ordered MgS0.5Se0.5 (R3m) was studied in MACE-MPA-0 (machine-learned potential), where its V/N equals 25.2 Å3/atom.
Within PBE, Ga2Al2SbAs3 (Cm) is found to have a V/N of 25.2 Å3/atom.
Within PET-OMat-S (machine-learned potential), K2NaAlP2 (potassium sodium aluminum phosphide) (Ibam) is found to have a V/N of 25.8 Å3/atom.
monoclinic HfO2 (P21/c) was studied in LDA, where its V/N equals 11.0 Å3/atom. Measurements on it find a volume of 11.53 Å³/atom (diffraction).
Within PBE, Zn4SSeTe2 (Cm) is found to have a V/N of 25.4 Å3/atom.
PtNiGeSi (P21/m) was studied in r2SCAN, where its V/N equals 14.3 Å3/atom.
ordered ZnS0.5Se0.5 (P63mc) was studied in PBE, where its V/N equals 21.9 Å3/atom.
Within PET-OMAD-S (machine-learned potential), wurtzite GaSb (P63mc) is found to have a V/N of 28.5 Å3/atom.